Simulation summary

With DFT-HSE06, we obtain for BaGeOF4 in Pbcm an ε_inf of 2.48, a refractive index n of 1.57, an optical birefringence of 0.030, an electronic zero-frequency reflectivity R(0) of 0.050 and an electronic polarizability volume of 7.45 Å³ per formula unit. Calculations on barium bismuth oxide (Ba7Bi4O) in C2/m with r2SCAN and r2SCAN+rVV10 (remark: has imaginary modes) yield an ε_inf of 7.74, a refractive index n of 2.78, an optical birefringence of 0.090, an electronic zero-frequency reflectivity R(0) of 0.222, an electronic polarizability volume of 86.6 Å³ per formula unit and a largest ωLO among the polar modes of 429 1/cm. With DFT-HSE06, we obtain for nickel ultraphosphate in P2_1/c an ε_inf of 2.44, a refractive index n of 1.56, an optical birefringence of 0.033, an electronic zero-frequency reflectivity R(0) of 0.048 and an electronic polarizability volume of 16.1 Å³ per formula unit. Calculations on LaYTeO6 in P-31c with DFT-HSE06 yield an ε_inf of 3.47, a refractive index n of 1.86, an optical birefringence of 0.091, an electronic zero-frequency reflectivity R(0) of 0.091 and an electronic polarizability volume of 14.5 Å³ per formula unit. Calculations on weberite (Na2MgAlF7) with DFT-r2SCAN yield an ε_inf of 1.85, a refractive index n of 1.36, an optical birefringence of 0.003, an electronic zero-frequency reflectivity R(0) of 0.023, an electronic polarizability volume of 6.77 Å³ per formula unit and a largest ωLO among the polar modes of 727 1/cm. In experiments on it, the refractive index is 1.348 (at 589 nm, middle principal value). With DFT-HSE06, we obtain for cobalt manganese selenide (CoMnSe2) in P-4m2 an ε_inf of 6.76, a refractive index n of 2.60, an optical birefringence of 0.583, an electronic zero-frequency reflectivity R(0) of 0.198 and an electronic polarizability volume of 13.8 Å³ per formula unit. With DFT-HSE06, we obtain for ZrIrSb in F-43m an ε_inf of 13.7, a refractive index n of 3.70, an optical birefringence of 0.000, an electronic zero-frequency reflectivity R(0) of 0.330 and an electronic polarizability volume of 12.2 Å³ per formula unit. Calculations on indium iridium oxide (In6IrO12) in R-3 with DFT-HSE06 yield an ε_inf of 5.62, a refractive index n of 2.37, an optical birefringence of 0.150, an electronic zero-frequency reflectivity R(0) of 0.165 and an electronic polarizability volume of 33.7 Å³ per formula unit. Calculations on CuNb13O33 in C2/m with DFT-r2SCAN (remark: has imaginary modes) yield an ε_inf of 5.14, a refractive index n of 2.27, an optical birefringence of 0.094, an electronic zero-frequency reflectivity R(0) of 0.151, an electronic polarizability volume of 92.5 Å³ per formula unit and a largest ωLO among the polar modes of 1003 1/cm. Calculations on K3VO3S in P2_1/m with DFT-r2SCAN yield an ε_inf of 2.91, an ionic permittivity of 3.99, a refractive index n of 1.71, an optical birefringence of 0.104, an electronic zero-frequency reflectivity R(0) of 0.068 and an electronic polarizability volume of 15.3 Å³ per formula unit. Calculations on half-Heusler ZrCoBi with DFT-HSE06 yield an ε_inf of 17.2, a refractive index n of 4.15, an optical birefringence of 0.000, an electronic zero-frequency reflectivity R(0) of 0.374 and an electronic polarizability volume of 11.9 Å³ per formula unit. Calculations on palladium iridium fluoride (PdIrF6) in R-3 with r2SCAN and HSE06 yield an ε_inf of 3.33, an ionic permittivity of 2.00, a refractive index n of 1.83, an optical birefringence of 0.077, an electronic zero-frequency reflectivity R(0) of 0.085 and an electronic polarizability volume of 11.0 Å³ per formula unit. Calculations on MoSbOF9 in P21/c with r2SCAN and r2SCAN+rVV10 yield an ε_inf of 2.24, an ionic permittivity of 2.32, a refractive index n of 1.50, an optical birefringence of 0.017, an electronic zero-frequency reflectivity R(0) of 0.040 and an electronic polarizability volume of 11.9 Å³ per formula unit. Calculations on cadmium zinc telluride (CdZnTe2) in R3m with DFT-HSE06 yield an ε_inf of 7.24, a refractive index n of 2.69, an optical birefringence of 0.018, an electronic zero-frequency reflectivity R(0) of 0.210 and an electronic polarizability volume of 20.2 Å³ per formula unit. Calculations on CdZn4Te4S in Imm2 with DFT-HSE06 yield an ε_inf of 6.94, a refractive index n of 2.63, an optical birefringence of 0.022, an electronic zero-frequency reflectivity R(0) of 0.202 and an electronic polarizability volume of 43.4 Å³ per formula unit. Calculations on tin niobium fluoride (SnNbF7) in P2_1/m with r2SCAN and r2SCAN+rVV10 (remark: has imaginary modes) yield an ε_inf of 3.17, a refractive index n of 1.78, an optical birefringence of 0.037, an electronic zero-frequency reflectivity R(0) of 0.079, an electronic polarizability volume of 11.9 Å³ per formula unit and a largest ωLO among the polar modes of 712 1/cm. With DFT-r2SCAN, we obtain for Ir2S3 in R-3c an ε_inf of 16.1, an ionic permittivity of 0.75, a refractive index n of 4.02, an optical birefringence of 0.092, an electronic zero-frequency reflectivity R(0) of 0.362 and an electronic polarizability volume of 16.3 Å³ per formula unit. With DFT-HSE06, we obtain for CuAsF5 in C2/c an ε_inf of 2.50, a refractive index n of 1.58, an optical birefringence of 0.178, an electronic zero-frequency reflectivity R(0) of 0.051 and an electronic polarizability volume of 7.25 Å³ per formula unit. Calculations on zinc perrhenate in P-3m1 with r2SCAN and r2SCAN+rVV10 (remark: has imaginary modes) yield an ε_inf of 3.04, a refractive index n of 1.74, an optical birefringence of 0.059, an electronic zero-frequency reflectivity R(0) of 0.074, an electronic polarizability volume of 16.4 Å³ per formula unit and a largest ωLO among the polar modes of 1043 1/cm. Calculations on zinc gallium chromium selenide (Zn2GaCr3Se8) in R-3m with r2SCAN and PBEsol+U yield an ε_inf of 12.0, an ionic permittivity of 3.75, a refractive index n of 3.47, an optical birefringence of 0.088, an electronic zero-frequency reflectivity R(0) of 0.305 and an electronic polarizability volume of 55.5 Å³ per formula unit. With DFT-r2SCAN, we obtain for calcium magnesium copper phosphide (Ca3Mg2Cu2P4) in P-3m1 an ε_inf of 9.27, an ionic permittivity of 6.98, a refractive index n of 3.04, an optical birefringence of 0.222, an electronic zero-frequency reflectivity R(0) of 0.256 and an electronic polarizability volume of 37.9 Å³ per formula unit. With DFT-r2SCAN, we obtain for sodium neodymium sulfide (NaNdS2) in R-3m an ε_inf of 4.93, an ionic permittivity of 9.22, a refractive index n of 2.22, an optical birefringence of 0.284, an electronic zero-frequency reflectivity R(0) of 0.144 and an electronic polarizability volume of 13.2 Å³ per formula unit. With DFT-HSE06, we obtain for rubidium palladium fluoride (Rb3PdF5) in P4/mbm an ε_inf of 2.21, a refractive index n of 1.49, an optical birefringence of 0.024, an electronic zero-frequency reflectivity R(0) of 0.038 and an electronic polarizability volume of 12.1 Å³ per formula unit. With DFT-HSE06, we obtain for Li2B2S5 in Cmcm an ε_inf of 3.71, a refractive index n of 1.93, an optical birefringence of 0.371, an electronic zero-frequency reflectivity R(0) of 0.100 and an electronic polarizability volume of 20.2 Å³ per formula unit. Calculations on Sr4Sn3O10 in I4/mmm with DFT-HSE06 yield an ε_inf of 3.61, a refractive index n of 1.90, an optical birefringence of 0.006, an electronic zero-frequency reflectivity R(0) of 0.096 and an electronic polarizability volume of 26.4 Å³ per formula unit. With DFT-HSE06, we obtain for barium manganese vanadium oxide (BaMnV2O8) in C2/m an ε_inf of 4.23, a refractive index n of 2.06, an optical birefringence of 0.191, an electronic zero-frequency reflectivity R(0) of 0.119 and an electronic polarizability volume of 21.6 Å³ per formula unit. With DFT-HSE06, we obtain for thallous chloroplatinate in Fm-3m an ε_inf of 4.11, a refractive index n of 2.03, an optical birefringence of 0.000, an electronic zero-frequency reflectivity R(0) of 0.115 and an electronic polarizability volume of 27.7 Å³ per formula unit. With r2SCAN and r2SCAN+rVV10, we obtain for cristobalite-like GeSe2 in I-42d an ε_inf of 6.93, an ionic permittivity of 2.86, a refractive index n of 2.63, an optical birefringence of 0.080, an electronic zero-frequency reflectivity R(0) of 0.202 and an electronic polarizability volume of 12.8 Å³ per formula unit. When GeSe2 (phase not stated) is measured, the refractive index is 2.65 (at 589 nm, least principal value). Calculations on BaZn(SeO4)2 in R-3 with DFT-HSE06 yield an ε_inf of 3.02, a refractive index n of 1.74, an optical birefringence of 0.046, an electronic zero-frequency reflectivity R(0) of 0.073 and an electronic polarizability volume of 15.9 Å³ per formula unit. Calculations on ZnCrP2O7 in P-1 with DFT-HSE06 yield an ε_inf of 2.97, a refractive index n of 1.72, an optical birefringence of 0.030, an electronic zero-frequency reflectivity R(0) of 0.070 and an electronic polarizability volume of 11.6 Å³ per formula unit. Calculations on copper(II) metavanadate in C2/c with DFT-HSE06 yield an ε_inf of 4.21, a refractive index n of 2.05, an optical birefringence of 0.102, an electronic zero-frequency reflectivity R(0) of 0.119 and an electronic polarizability volume of 14.5 Å³ per formula unit. With DFT-r2SCAN, we obtain for K2Ni3S4 in Fddd an ε_inf of 6.44, an ionic permittivity of 3.18, a refractive index n of 2.54, an optical birefringence of 0.615, an electronic zero-frequency reflectivity R(0) of 0.189 and an electronic polarizability volume of 28.9 Å³ per formula unit.